Relaxed structures from a DFT study of Si on S's site in Sb2S3 (Pnma)

They can include metastable forms and reference structures, such as a clean host or a free molecule. Learned potentials proposed many of the starting structures, and made any amorphous part.

A periodic cell (S71Sb48Si, charge +4), relaxed in r2SCAN+rVV10:
120
Lattice="0 11.4668 -11.2231 0 -11.4668 -11.2231 -11.522 0 -11.2231" pbc="T T T"
Sb -11.477 2.954 -29.966
S -11.486 -0.477 -29.808
Sb -9.569 -1.147 -28.034
Sb -11.506 -4.519 -27.28
S -7.424 1.5 -26.977
S -11.497 -2.27 -26.282
S -7.66 -2.278 -26.278
Sb -8.54 3.667 -26.139
S -9.655 6.317 -25.582
S -9.587 -5.238 -25.537
Si -10.424 2.105 -25.199
S -9.608 0.397 -24.248
S -5.586 0.525 -24.229
Sb -9.574 -3.239 -24.015
Sb -5.73 -3.217 -24.016
S -7.637 3.383 -23.415
S -11.475 -7.984 -23.318
S -7.694 7.127 -22.752
S -11.504 -4.327 -22.718
S -7.636 -4.318 -22.733
S -11.507 7.151 -22.719
Sb -11.501 -10.319 -22.479
Sb -7.523 1.093 -22.522
Sb -3.798 1.112 -22.458
Sb -11.371 1.06 -22.162
Sb -5.708 4.526 -21.728
Sb -9.547 -6.872 -21.592
Sb -9.535 4.551 -21.635
S -9.6 -1.444 -21.407
S -5.723 -1.438 -21.413
S -1.889 -1.445 -21.395
S -9.579 10.007 -21.419
S -9.617 2.159 -20.769
S -5.782 2.23 -20.747
S -1.864 2.336 -20.553
S -9.584 -9.134 -20.521
Sb -11.52 -2.552 -20.143
Sb -7.646 -2.503 -20.111
Sb -3.809 -2.519 -20.121
Sb -11.503 8.953 -20.085
Sb -7.656 8.95 -20.099
S -7.483 -6.323 -19.929
S -3.743 -6.282 -19.926
S -7.764 5.112 -19.948
S -11.461 5.183 -19.875
S -3.903 5.173 -19.905
S -11.48 -6.275 -19.8
S -11.503 -0.52 -18.63
S -7.651 -0.484 -18.61
S -3.823 -0.502 -18.601
S -7.674 10.971 -18.594
Sb -3.966 3.114 -18.51
Sb -7.487 -8.35 -18.426
Sb -7.721 3.106 -18.279
Sb -11.49 3.166 -18.315
S -9.558 -3.43 -17.859
S -5.749 -3.42 -17.838
S -1.891 -3.428 -17.847
S -5.759 8.039 -17.847
S -9.585 8.071 -17.807
S -9.436 -7.271 -17.256
S -2.045 4.221 -17.234
S -5.842 4.261 -17.154
S -5.578 -7.176 -17.128
S -1.843 -7.16 -17.087
S -9.594 4.297 -17.072
Sb -9.601 -1.166 -16.865
Sb -5.76 -1.158 -16.855
Sb -1.929 -1.186 -16.854
Sb -5.728 10.304 -16.872
Sb -7.651 -4.482 -16.128
Sb -3.841 6.941 -16.096
Sb -3.821 -4.546 -16.004
Sb -7.667 6.929 -16.046
S -3.614 -10.068 -15.807
S -11.453 1.44 -15.76
S -7.698 1.458 -15.76
S -3.875 1.42 -15.63
S -0.22 1.47 -15.542
S -11.511 -2.282 -15.152
S -7.664 -2.256 -15.088
S -3.829 -2.266 -15.065
S -3.816 9.193 -15.1
Sb -2.101 3.046 -15.002
Sb -5.49 -8.915 -14.623
Sb -1.796 -8.886 -14.512
Sb -9.581 2.616 -14.546
Sb -5.792 2.599 -14.473
S -1.894 6.279 -14.361
S -5.733 -5.213 -14.317
S -1.901 -5.221 -14.296
S -5.736 6.239 -14.324
S -1.838 -10.927 -12.973
S -5.843 0.537 -12.97
S -9.601 0.555 -12.988
Sb -5.751 -3.217 -12.79
Sb -1.887 8.264 -12.774
Sb -9.599 -3.17 -12.683
Sb -1.902 -3.224 -12.749
S -0.044 3.099 -12.452
S -3.796 3.459 -12.275
S -3.734 -8.019 -12.1
S -7.703 3.452 -12.111
S -3.833 -4.309 -11.499
S -3.789 7.154 -11.522
Sb -7.686 1.091 -11.299
Sb -3.928 1.287 -11.176
Sb -5.723 4.548 -10.577
Sb -1.875 -6.883 -10.431
Sb -1.911 4.626 -10.314
S -5.758 -1.429 -10.188
S -1.909 -1.448 -10.178
S -5.594 2.218 -9.556
S -1.83 2.267 -9.51
Sb -3.837 -2.526 -8.907
S -3.839 -0.498 -7.399
Sb -3.709 3.152 -7.109
S -1.929 -3.445 -6.662
Sb -1.901 -1.193 -5.648
Sb -0.008 -4.542 -4.901

A periodic cell (S71Sb48Si, charge -2), relaxed in r2SCAN+rVV10 with forces of up to 0.10 eV/Å left:
120
Lattice="0 11.4668 -11.2231 0 -11.4668 -11.2231 -11.522 0 -11.2231" pbc="T T T"
Sb -11.449 2.868 -29.226
Sb -9.809 -1.042 -27.977
Sb -11.467 -4.541 -27.446
Si -11.42 1.25 -27.1
S -7.608 1.402 -27.026
S -7.66 -2.287 -26.301
Sb -9.526 2.53 -25.815
S -9.603 -5.179 -25.598
S -9.583 6.26 -25.544
S -5.761 0.507 -24.172
S -9.53 0.566 -24.154
Sb -9.585 -3.173 -24.058
Sb -5.767 -3.181 -24.072
S -11.482 -8.02 -23.439
S -11.466 3.466 -23.391
S -7.601 3.48 -23.304
S -11.515 -4.257 -22.809
S -7.69 -4.281 -22.799
S -11.501 7.173 -22.766
S -7.658 7.167 -22.761
Sb -11.468 -10.258 -22.41
Sb -11.466 1.199 -22.427
Sb -7.63 1.172 -22.427
Sb -3.753 1.209 -22.409
Sb -5.697 4.552 -21.666
Sb -9.634 -6.826 -21.59
Sb -9.55 4.562 -21.647
S -9.589 -1.453 -21.395
S -5.755 -1.453 -21.395
S -1.891 -1.468 -21.381
S -9.588 10.011 -21.378
S -9.541 -9.171 -20.734
S -1.88 2.297 -20.716
S -9.556 2.313 -20.63
S -5.656 2.324 -20.605
Sb -11.503 -2.566 -20.128
Sb -3.828 -2.56 -20.148
Sb -7.667 -2.547 -20.131
Sb -11.487 8.854 -20.139
Sb -7.658 8.969 -20.071
S -11.46 -6.173 -19.978
S -7.683 -6.21 -19.904
S -3.815 -6.246 -19.924
S -11.495 5.218 -19.887
S -7.62 5.23 -19.893
S -3.728 5.253 -19.868
S -0.018 -0.561 -18.625
S -11.518 -0.525 -18.601
S -7.692 -0.518 -18.616
S -3.856 -0.524 -18.639
S -7.646 10.999 -18.626
Sb -7.647 -8.236 -18.419
Sb -11.481 3.19 -18.385
Sb -7.605 3.207 -18.401
Sb -3.759 3.216 -18.407
S -5.767 -3.44 -17.853
S -1.911 -3.442 -17.87
S -9.592 -3.435 -17.834
S -9.611 8.012 -17.845
S -5.753 8.049 -17.842
S -9.561 -7.166 -17.103
S -5.733 -7.17 -17.133
S -1.898 -7.186 -17.117
S -9.552 4.269 -17.111
S -5.685 4.285 -17.118
S -1.832 4.266 -17.083
Sb -9.623 -1.167 -16.855
Sb -5.774 -1.176 -16.872
Sb -1.964 -1.136 -16.86
Sb -5.849 10.33 -16.877
Sb -11.513 -4.563 -16.076
Sb -7.653 -4.564 -16.066
Sb -3.794 -4.572 -16.073
Sb -7.71 6.943 -16.122
Sb -3.846 6.902 -16.043
S -3.809 1.364 -15.803
S -3.816 -10.026 -15.733
S -11.489 1.448 -15.735
S -7.628 1.431 -15.739
S -0.009 -2.259 -15.173
S -11.509 -2.291 -15.087
S -7.662 -2.295 -15.091
S -3.835 -2.286 -15.125
S -3.821 9.162 -15.065
Sb -1.873 2.447 -14.598
Sb -5.736 -8.96 -14.477
Sb -1.896 -8.926 -14.459
Sb -9.55 2.535 -14.464
Sb -5.7 2.49 -14.476
S -1.899 -5.18 -14.358
S -5.73 -5.209 -14.324
S -5.749 6.248 -14.329
S -1.902 6.248 -14.315
S -1.885 -10.947 -12.954
S -9.558 0.513 -12.96
S -5.667 0.484 -12.962
S -1.871 0.515 -12.924
Sb -9.587 -3.193 -12.8
Sb -5.749 -3.191 -12.781
Sb -1.935 -3.189 -12.811
Sb -1.92 8.278 -12.814
S -7.583 3.413 -12.268
S -3.842 -8.04 -12.235
S -3.82 3.454 -12.134
S -3.816 -4.299 -11.538
S -3.833 7.186 -11.547
Sb -7.665 1.206 -11.192
Sb -3.793 1.159 -11.215
Sb -5.708 4.547 -10.493
Sb -1.777 -6.83 -10.356
Sb -1.858 4.556 -10.445
S -5.729 -1.471 -10.182
S -1.903 -1.457 -10.162
S -5.762 2.321 -9.427
S -1.874 2.306 -9.428
Sb -3.822 -2.536 -8.889
S -3.829 -0.511 -7.383
Sb -3.81 3.212 -7.189
S -1.905 -3.434 -6.613
Sb -1.947 -1.17 -5.629

A periodic cell (S35Sb24Si), relaxed in r2SCAN+rVV10 with forces of up to 0.26 eV/Å left:
60
Lattice="0 0 -11.2231 0 -11.4668 0 -11.522 0 0" pbc="T T T"
Sb -0.011 -10.452 -11.151
Sb -5.65 -6.955 -10.522
Sb -9.506 -6.934 -10.458
Sb -2.014 -6.892 -10.355
S -9.745 -1.47 -10.183
S -5.884 -1.459 -10.196
S -2.027 -1.519 -10.142
S -5.776 -9.251 -9.522
S -9.514 -9.199 -9.424
S -1.855 -9.196 -9.417
Sb -3.971 -2.586 -8.881
Sb -7.786 -2.512 -8.895
Sb -0.144 -2.571 -8.813
S -11.483 -6.313 -8.66
S -7.618 -6.276 -8.723
S -3.829 -6.32 -8.686
Sb -0.085 -8.439 -7.404
S -3.95 -0.55 -7.445
S -7.779 -0.479 -7.407
S -0.08 -0.477 -7.36
Sb -7.59 -8.335 -7.316
Sb -3.862 -8.504 -7.048
S -1.995 -3.466 -6.693
S -5.852 -3.46 -6.646
S -9.677 -3.34 -6.599
S -9.574 -7.185 -6.04
S -1.869 -7.452 -5.901
S -5.699 -7.187 -5.94
Sb -5.754 -1.128 -5.682
Sb -9.624 -1.086 -5.585
Sb -1.903 -1.074 -5.567
Sb -0.189 -4.495 -4.956
S -4.196 -10.207 -4.911
Sb -7.793 -4.461 -4.857
Sb -3.947 -4.531 -4.894
S -7.725 -9.952 -4.478
S -3.935 -2.282 -3.866
S -0.123 -2.22 -3.928
Sb -1.486 -9.643 -3.837
S -7.788 -2.229 -3.838
Sb -8.729 -7.759 -3.734
Sb -5.675 -8.943 -3.489
S -1.996 -5.224 -3.158
S -5.856 -5.171 -3.138
S -9.778 -5.089 -3.141
Si -10.671 -9.171 -2.784
S -5.692 -10.954 -1.819
S -9.752 -10.881 -1.843
S -1.827 -11.145 -1.725
Sb -5.811 -3.177 -1.609
Sb -1.964 -3.244 -1.586
Sb -9.68 -3.16 -1.446
S -11.436 -8.151 -0.979
S -3.739 -8.027 -0.964
S -7.66 -8.026 -0.948
S -0.056 -4.353 -0.288
S -7.746 -4.31 -0.32
S -3.903 -4.32 -0.348
Sb -3.787 -10.353 -0.159
Sb -7.588 -10.298 -0.028

A periodic cell (S35Sb24Si), relaxed in r2SCAN+rVV10 with forces of up to 0.14 eV/Å left:
60
Lattice="0 0 -11.2231 0 -11.4668 0 -11.522 0 0" pbc="T T T"
Sb -3.864 -10.327 -11.142
Sb -9.532 -6.873 -10.486
Sb -1.909 -6.915 -10.418
Sb -5.736 -6.902 -10.341
S -1.963 -1.492 -10.171
S -9.63 -1.446 -10.195
S -5.802 -1.443 -10.195
S -9.538 -9.165 -9.555
S -1.889 -9.193 -9.395
S -5.689 -9.148 -9.219
Sb -0.039 -2.582 -8.881
Sb -7.715 -2.529 -8.938
Sb -3.87 -2.548 -8.895
S -11.487 -6.227 -8.7
S -7.714 -6.247 -8.643
S -3.7 -6.261 -8.509
Sb -11.245 -8.375 -7.441
S -7.69 -0.52 -7.399
S -3.869 -0.5 -7.413
S -0.003 -0.522 -7.439
Sb -3.865 -8.428 -7.321
Sb -7.629 -8.308 -7.142
S -1.916 -3.378 -6.693
S -9.619 -3.396 -6.632
S -5.76 -3.434 -6.619
S -5.726 -7.265 -5.903
S -9.513 -7.154 -5.932
S -1.389 -7.778 -5.658
Sb -9.564 -1.124 -5.657
Sb -1.865 -1.073 -5.679
Sb -5.734 -1.169 -5.611
Sb -7.711 -4.523 -4.892
Sb -3.869 -4.546 -4.902
Sb -0.027 -4.51 -4.878
Si -0.385 -9.701 -4.836
S -7.773 -10.023 -4.587
S -3.983 -10.108 -4.514
S -7.699 -2.255 -3.903
S -3.847 -2.293 -3.911
S -0.033 -2.242 -3.888
Sb -9.699 -8.698 -3.512
Sb -5.852 -8.913 -3.402
S -5.763 -5.187 -3.16
Sb -2.161 -9.014 -3.084
S -1.921 -5.216 -3.136
S -9.625 -5.143 -3.144
S -9.634 -10.822 -1.865
S -5.782 -10.934 -1.78
S -1.986 -11.037 -1.64
Sb -9.6 -3.154 -1.57
Sb -5.738 -3.198 -1.58
Sb -1.916 -3.233 -1.587
S -0.047 -7.996 -0.97
S -7.539 -7.941 -0.867
S -3.921 -8.023 -0.792
S -11.495 -4.31 -0.34
S -7.671 -4.303 -0.345
S -3.843 -4.34 -0.322
Sb -7.719 -10.315 -0.182
Sb -11.464 -10.274 -0.029

A periodic cell (S35Sb24Si, charge +3, net moment 1 μB), relaxed in HSE06:
60
Lattice="0 0 -11.2231 0 -11.4668 0 -11.522 0 0" pbc="T T T"
Sb -4.075 -10.309 -11.094
Sb -11.399 -10.47 -10.943
Sb -5.822 -7.007 -10.576
Sb -9.606 -7 -10.341
Sb -2.031 -6.962 -10.289
S -9.74 -1.476 -10.18
S -5.84 -1.473 -10.169
S -2.014 -1.502 -10.157
S -5.782 -9.326 -9.568
S -9.705 -9.367 -9.467
S -1.839 -9.236 -9.345
Sb -3.933 -2.555 -8.887
Sb -0.118 -2.538 -8.859
Sb -7.751 -2.478 -8.816
S -7.732 -6.537 -8.747
S -3.903 -6.404 -8.698
S -11.495 -6.402 -8.559
S -3.946 -0.577 -7.367
S -0.082 -0.534 -7.353
Sb -0.016 -8.514 -7.316
S -7.781 -0.503 -7.343
Sb -3.923 -8.422 -7.183
Sb -7.679 -8.505 -6.992
S -9.664 -3.382 -6.578
S -5.883 -3.416 -6.623
S -2.015 -3.438 -6.626
S -2.047 -7.25 -5.952
S -5.756 -7.263 -5.939
S -9.527 -7.21 -5.929
Sb -5.858 -1.193 -5.615
Sb -2.039 -1.216 -5.622
Sb -9.717 -1.147 -5.567
Sb -0.117 -4.476 -4.926
Sb -7.752 -4.449 -4.896
Sb -3.929 -4.553 -4.781
S -3.777 -10.113 -4.474
S -7.636 -9.946 -4.52
S -0.23 -9.936 -4.308
S -3.946 -2.281 -3.867
S -0.093 -2.272 -3.898
S -7.763 -2.259 -3.841
Sb -2.212 -8.346 -3.717
Sb -8.641 -7.715 -3.603
Sb -5.659 -8.947 -3.371
S -9.754 -5.142 -3.162
S -5.824 -5.216 -3.114
S -1.99 -5.17 -3.142
Si -10.506 -9.304 -2.724
S -9.701 -11.053 -1.784
S -5.783 -10.955 -1.748
Sb -5.825 -3.279 -1.563
Sb -1.976 -3.267 -1.48
Sb -9.676 -3.265 -1.449
S -0.171 -8.415 -1.16
S -7.755 -8.146 -0.883
S -3.8 -8.099 -0.884
S -7.751 -4.389 -0.292
S -3.888 -4.369 -0.283
S -0.069 -4.384 -0.261
Sb -7.698 -10.49 -0.122

A periodic cell (S35Sb24Si, charge +1, net moment 1 μB), relaxed in HSE06 with forces of up to 0.11 eV/Å left:
60
Lattice="0 0 -11.2231 0 -11.4668 0 -11.522 0 0" pbc="T T T"
Sb -7.516 -10.156 -11.14
Sb -9.537 -6.923 -10.506
Sb -5.692 -6.868 -10.471
Sb -1.851 -6.922 -10.486
S -1.972 -1.453 -10.158
S -9.66 -1.439 -10.184
S -5.826 -1.414 -10.163
S -5.82 -9.196 -9.523
S -9.545 -9.128 -9.446
S -1.825 -9.129 -9.383
Sb -7.744 -2.497 -8.916
Sb -3.899 -2.51 -8.901
Sb -0.042 -2.505 -8.917
S -11.464 -6.273 -8.696
S -3.851 -6.343 -8.698
S -7.619 -6.242 -8.722
Sb -0.008 -8.383 -7.481
S -7.744 -0.532 -7.362
S -3.888 -0.544 -7.367
S -0.035 -0.53 -7.354
Sb -7.554 -8.251 -7.289
Sb -3.795 -8.307 -7.143
S -9.64 -3.432 -6.612
S -5.802 -3.433 -6.619
S -1.958 -3.428 -6.634
S -9.505 -7.197 -6.026
S -1.837 -7.407 -5.911
S -5.689 -7.202 -5.885
Sb -9.68 -1.178 -5.636
Sb -5.815 -1.201 -5.645
Sb -1.991 -1.208 -5.629
Sb -3.892 -4.554 -4.867
Sb -7.724 -4.511 -4.873
Sb -0.044 -4.55 -4.894
S -3.79 -10.09 -4.517
S -7.519 -10.039 -4.538
Si -11.102 -10.33 -3.964
Sb -9.285 -8.46 -3.858
S -7.731 -2.277 -3.884
S -3.874 -2.303 -3.906
S -0.046 -2.314 -3.913
Sb -1.868 -8.996 -3.317
Sb -5.65 -8.904 -3.344
S -9.649 -5.159 -3.148
S -5.788 -5.172 -3.137
S -1.951 -5.206 -3.148
S -10.13 -11.05 -2.169
S -1.987 -10.952 -1.701
S -5.682 -10.869 -1.694
Sb -1.941 -3.253 -1.593
Sb -9.627 -3.2 -1.575
Sb -5.779 -3.21 -1.595
S -7.659 -7.981 -0.972
S -11.514 -7.998 -0.945
S -3.773 -8.027 -0.879
S -7.693 -4.283 -0.339
S -3.868 -4.299 -0.329
S -0.013 -4.299 -0.323
Sb -0.025 -10.319 -0.154
Sb -3.818 -10.322 -0.025

A periodic cell (S35Sb24Si, charge -1, net moment 1 μB), relaxed in HSE06:
60
Lattice="0 0 -11.2231 0 -11.4668 0 -11.522 0 0" pbc="T T T"
Sb -7.711 -10.26 -11.212
Sb -3.832 -10.264 -11.215
Sb -5.753 -6.948 -10.47
Sb -9.623 -6.914 -10.409
Sb -1.889 -6.916 -10.406
S -9.641 -1.483 -10.166
S -5.795 -1.469 -10.189
S -1.946 -1.489 -10.164
S -9.611 -9.162 -9.438
S -1.908 -9.162 -9.428
S -5.753 -9.131 -9.36
Sb -0.028 -2.589 -8.91
Sb -7.708 -2.512 -8.899
Sb -3.879 -2.521 -8.908
S -11.518 -6.28 -8.686
S -7.706 -6.249 -8.683
S -3.802 -6.248 -8.674
S -0.026 -0.585 -7.401
S -7.698 -0.529 -7.4
S -3.878 -0.54 -7.4
Sb -7.652 -8.232 -7.205
Sb -3.836 -8.243 -7.213
Sb -11.496 -8.327 -7.086
S -9.62 -3.417 -6.638
S -5.78 -3.414 -6.63
S -1.933 -3.419 -6.646
S -9.592 -7.189 -5.896
S -5.744 -7.191 -5.916
S -1.878 -7.219 -5.882
Sb -5.8 -1.166 -5.669
Sb -1.915 -1.152 -5.643
Sb -9.698 -1.135 -5.634
Sb -7.7 -4.516 -4.892
Sb -3.84 -4.527 -4.877
Sb -0.004 -4.514 -4.942
Si -0.009 -10.184 -4.712
S -3.905 -10.077 -4.554
S -7.671 -10.059 -4.544
S -0.02 -2.243 -3.962
S -7.699 -2.285 -3.899
S -3.851 -2.286 -3.906
Sb -1.957 -8.961 -3.389
Sb -9.608 -8.93 -3.377
Sb -5.78 -8.982 -3.313
S -5.764 -5.169 -3.158
S -9.625 -5.141 -3.175
S -1.911 -5.144 -3.17
S -9.596 -10.879 -1.724
S -5.766 -10.916 -1.706
S -1.935 -10.897 -1.725
Sb -9.593 -3.205 -1.597
Sb -5.758 -3.203 -1.624
Sb -1.92 -3.21 -1.588
S -7.629 -8.004 -0.889
S -3.883 -8.006 -0.893
S -0.004 -8.006 -0.948
S -11.512 -4.303 -0.363
S -7.679 -4.287 -0.376
S -3.829 -4.291 -0.37
Sb -0.007 -10.253 -0.017

A periodic cell (S35Sb24Si, charge +4), relaxed in DD-RSH-CAM:
60
Lattice="0 0 -11.2231 0 -11.4668 0 -11.522 0 0" pbc="T T T"
Sb -4.069 -10.327 -11.039
Sb -11.377 -10.508 -10.873
Sb -5.836 -6.987 -10.562
Sb -9.617 -6.977 -10.339
Sb -2.083 -6.934 -10.306
S -9.745 -1.476 -10.208
S -5.85 -1.464 -10.202
S -2.015 -1.509 -10.203
S -5.779 -9.308 -9.524
S -9.695 -9.346 -9.432
S -1.863 -9.207 -9.315
Sb -3.935 -2.532 -8.904
Sb -0.127 -2.541 -8.876
Sb -7.754 -2.475 -8.826
S -7.728 -6.517 -8.732
S -3.913 -6.374 -8.676
S -11.499 -6.367 -8.561
S -7.792 -0.49 -7.364
S -3.952 -0.547 -7.394
S -0.088 -0.522 -7.393
Sb -0.087 -8.486 -7.349
Sb -3.944 -8.414 -7.198
Sb -7.625 -8.477 -6.996
S -5.884 -3.401 -6.654
S -2.025 -3.426 -6.661
S -9.669 -3.383 -6.615
S -1.994 -7.28 -5.973
S -9.524 -7.245 -5.942
S -5.759 -7.219 -5.943
Sb -9.723 -1.159 -5.599
Sb -5.876 -1.174 -5.638
Sb -2.05 -1.204 -5.65
Sb -0.141 -4.486 -4.945
Sb -7.757 -4.438 -4.93
Sb -3.951 -4.52 -4.818
S -3.79 -10.105 -4.463
S -7.59 -9.961 -4.47
S -0.235 -9.994 -4.21
S -3.947 -2.261 -3.899
S -0.106 -2.278 -3.923
S -7.771 -2.244 -3.877
Sb -2.106 -8.461 -3.711
Sb -8.632 -7.708 -3.613
Sb -5.667 -8.97 -3.282
S -9.76 -5.154 -3.198
S -5.832 -5.214 -3.15
S -2.011 -5.189 -3.18
Si -10.469 -9.294 -2.64
S -9.696 -11.057 -1.703
S -5.762 -10.985 -1.709
Sb -5.831 -3.299 -1.569
Sb -9.682 -3.288 -1.465
Sb -1.98 -3.29 -1.508
S -0.126 -8.405 -1.094
S -7.747 -8.149 -0.863
S -3.786 -8.117 -0.85
S -7.752 -4.411 -0.297
S -3.894 -4.394 -0.298
S -0.068 -4.41 -0.28
Sb -7.668 -10.484 -0.065

A periodic cell (S35Sb24Si, charge +3, net moment 1 μB), relaxed in DD-RSH-CAM:
60
Lattice="0 0 -11.2231 0 -11.4668 0 -11.522 0 0" pbc="T T T"
Sb -4.072 -10.311 -11.097
Sb -11.405 -10.475 -10.942
Sb -5.821 -7.005 -10.577
Sb -9.605 -7.001 -10.344
Sb -2.031 -6.958 -10.292
S -9.742 -1.476 -10.184
S -5.84 -1.473 -10.173
S -2.015 -1.501 -10.161
S -5.78 -9.328 -9.565
S -9.707 -9.368 -9.457
S -1.843 -9.237 -9.343
Sb -3.933 -2.562 -8.889
Sb -0.121 -2.542 -8.86
Sb -7.751 -2.482 -8.815
S -7.73 -6.533 -8.746
S -3.904 -6.402 -8.697
S -11.497 -6.397 -8.558
S -3.946 -0.578 -7.37
S -0.082 -0.532 -7.355
Sb -0.014 -8.514 -7.322
S -7.782 -0.501 -7.344
Sb -3.921 -8.424 -7.183
Sb -7.677 -8.507 -6.993
S -9.664 -3.383 -6.579
S -5.882 -3.417 -6.625
S -2.015 -3.44 -6.626
S -2.036 -7.248 -5.957
S -5.754 -7.259 -5.935
S -9.525 -7.203 -5.932
Sb -5.858 -1.189 -5.615
Sb -2.04 -1.213 -5.622
Sb -9.716 -1.145 -5.566
Sb -7.751 -4.453 -4.897
Sb -0.117 -4.48 -4.927
Sb -3.929 -4.555 -4.784
S -3.777 -10.113 -4.478
S -7.64 -9.947 -4.525
S -0.233 -9.941 -4.302
S -3.947 -2.278 -3.867
S -0.093 -2.272 -3.899
S -7.763 -2.256 -3.841
Sb -2.201 -8.352 -3.714
Sb -8.642 -7.708 -3.601
Sb -5.662 -8.944 -3.372
S -9.753 -5.142 -3.16
S -5.824 -5.216 -3.113
S -1.989 -5.174 -3.142
Si -10.506 -9.306 -2.719
S -9.704 -11.056 -1.783
S -5.786 -10.961 -1.752
Sb -5.825 -3.274 -1.562
Sb -1.975 -3.265 -1.478
Sb -9.674 -3.258 -1.444
S -0.174 -8.413 -1.162
S -7.759 -8.145 -0.882
S -3.8 -8.096 -0.89
S -7.75 -4.387 -0.286
S -3.887 -4.37 -0.279
S -0.067 -4.386 -0.256
Sb -7.697 -10.492 -0.116

A periodic cell (S35Sb24Si, charge +2), relaxed in DD-RSH-CAM:
60
Lattice="0 0 -11.2231 0 -11.4668 0 -11.522 0 0" pbc="T T T"
Sb -7.615 -10.253 -11.194
Sb -5.775 -6.932 -10.561
Sb -9.539 -6.896 -10.382
Sb -2.065 -6.876 -10.322
S -9.676 -1.466 -10.226
S -1.972 -1.456 -10.204
S -5.83 -1.439 -10.187
S -9.626 -9.173 -9.454
S -5.87 -9.221 -9.542
S -1.861 -9.165 -9.433
Sb -7.736 -2.51 -8.911
Sb -3.904 -2.522 -8.928
Sb -0.059 -2.506 -8.927
S -3.896 -6.366 -8.676
S -7.68 -6.294 -8.716
S -0.012 -6.298 -8.626
Sb -0.082 -8.43 -7.445
S -3.883 -0.56 -7.392
S -7.746 -0.538 -7.384
S -0.036 -0.532 -7.38
Sb -7.603 -8.368 -7.324
Sb -3.829 -8.412 -7.098
S -5.809 -3.439 -6.658
S -1.968 -3.445 -6.652
S -9.635 -3.413 -6.617
S -9.555 -7.221 -6.069
S -5.74 -7.259 -5.957
S -1.901 -7.408 -5.903
Sb -5.797 -1.205 -5.66
Sb -1.984 -1.224 -5.652
Sb -9.629 -1.184 -5.632
Sb -3.878 -4.576 -4.874
Sb -7.705 -4.506 -4.914
Sb -0.061 -4.537 -4.918
S -3.769 -10.138 -4.575
S -7.599 -10.049 -4.527
S -7.715 -2.282 -3.91
S -3.887 -2.317 -3.925
S -0.059 -2.315 -3.91
Sb -8.718 -7.9 -3.829
Sb -5.649 -8.991 -3.424
Sb -1.946 -8.857 -3.259
S -5.794 -5.205 -3.159
S -1.963 -5.225 -3.17
S -9.681 -5.145 -3.18
Si -10.771 -9.254 -2.872
S -9.926 -10.976 -1.955
S -1.991 -10.918 -1.755
S -5.743 -10.925 -1.733
Sb -5.783 -3.259 -1.603
Sb -1.938 -3.259 -1.615
Sb -9.638 -3.216 -1.523
S -11.474 -8.154 -1.091
S -7.724 -8.007 -0.927
S -3.841 -8.029 -0.883
S -7.707 -4.344 -0.334
S -3.859 -4.33 -0.337
S -0.023 -4.326 -0.334
Sb -3.878 -10.356 -0.067
Sb -0.08 -10.439 -0.018

A periodic cell (S35Sb24Si, charge +1, net moment 1 μB), relaxed in DD-RSH-CAM:
60
Lattice="0 0 -11.2231 0 -11.4668 0 -11.522 0 0" pbc="T T T"
Sb -7.519 -10.16 -11.142
Sb -9.538 -6.92 -10.507
Sb -5.692 -6.868 -10.473
Sb -1.852 -6.92 -10.486
S -1.974 -1.452 -10.162
S -9.662 -1.437 -10.187
S -5.828 -1.412 -10.167
S -5.819 -9.199 -9.52
S -9.545 -9.129 -9.444
S -1.826 -9.131 -9.381
Sb -7.745 -2.5 -8.917
Sb -3.901 -2.513 -8.901
Sb -0.043 -2.509 -8.918
S -11.464 -6.271 -8.695
S -3.851 -6.34 -8.696
S -7.618 -6.239 -8.721
Sb -0.002 -8.384 -7.48
S -7.745 -0.53 -7.364
S -3.888 -0.541 -7.368
S -0.035 -0.529 -7.356
Sb -7.553 -8.253 -7.29
Sb -3.792 -8.309 -7.139
S -9.641 -3.437 -6.615
S -5.802 -3.435 -6.62
S -1.958 -3.43 -6.635
S -9.505 -7.191 -6.027
S -1.833 -7.406 -5.905
S -5.687 -7.2 -5.88
Sb -9.682 -1.178 -5.636
Sb -5.816 -1.198 -5.644
Sb -1.99 -1.205 -5.628
Sb -3.892 -4.556 -4.868
Sb -0.044 -4.552 -4.897
Sb -7.724 -4.513 -4.874
S -3.791 -10.091 -4.519
S -7.52 -10.042 -4.541
Si -11.099 -10.34 -3.967
Sb -9.284 -8.457 -3.854
S -7.733 -2.274 -3.884
S -3.875 -2.301 -3.905
S -0.046 -2.312 -3.914
Sb -1.868 -8.994 -3.318
Sb -5.654 -8.902 -3.347
S -9.65 -5.161 -3.146
S -5.788 -5.172 -3.136
S -1.951 -5.207 -3.147
S -10.126 -11.052 -2.169
S -1.987 -10.954 -1.702
S -5.684 -10.873 -1.695
Sb -9.627 -3.197 -1.573
Sb -5.779 -3.206 -1.594
Sb -1.94 -3.249 -1.592
S -7.658 -7.979 -0.974
S -11.514 -7.996 -0.945
S -3.773 -8.025 -0.883
S -7.692 -4.284 -0.335
S -3.868 -4.3 -0.326
S -0.012 -4.301 -0.319
Sb -0.024 -10.319 -0.152
Sb -3.819 -10.323 -0.022
